Calculated properties

Formula & Symmetry & System & Theory & Remark & Result & lab value \\
\hline
MgHgTe2 & Pmn21 & on the lattice of MgCdTe2 & DFT (PBEsol) & - & calculated lowest direct bandgap 0.525 eV & - \\
tetragonal Cd4 S2 Se1 Te1 & I-4 & - & DFT-LDA & - & mean atomic volume 27.2 Å³/atom & - \\
hexagonal Pt1 S2 & P6$_{3}$mc & - & r²SCAN+D3(BJ)+SOC & - & mean atomic volume 19.2 Å³/atom & Pt1 S2 (P-3m1): volume = 18.26 Å³/atom (diffraction) \\
orthorhombic Hf1 O8 Si2 Sn1 & Cmmm & - & r²SCAN+rVV10 & - & electron effective mass 0.42 m0 & - \\
orthorhombic Ga2 S1 Se2 & Imm2 & - & PBEsol+D4 & - & formation energy from the elements -0.61 eV atom⁻¹ & - \\
Nb4GaSi & I422 & - & hybrid DFT (HSE06) & - & formation energy from the elements -0.52 eV atom⁻¹ & - \\
orthorhombic C1 N2 Nb1 Ti2 & Imm2 & - & r²SCAN+rVV10 & - & electronic density of states near the Fermi level (within about 0.2 eV) 0.354 states/eV per atom; direction-averaged Drude plasma frequency 6.633 eV; direction-averaged ρλ 8.029 10⁻¹⁶ Ω m² & - \\
monoclinic S3 Sn2 & C2/m & - & r²SCAN+rVV10 & without LO-TO splitting & highest Γ-point phonon frequency 298 cm-1 & - \\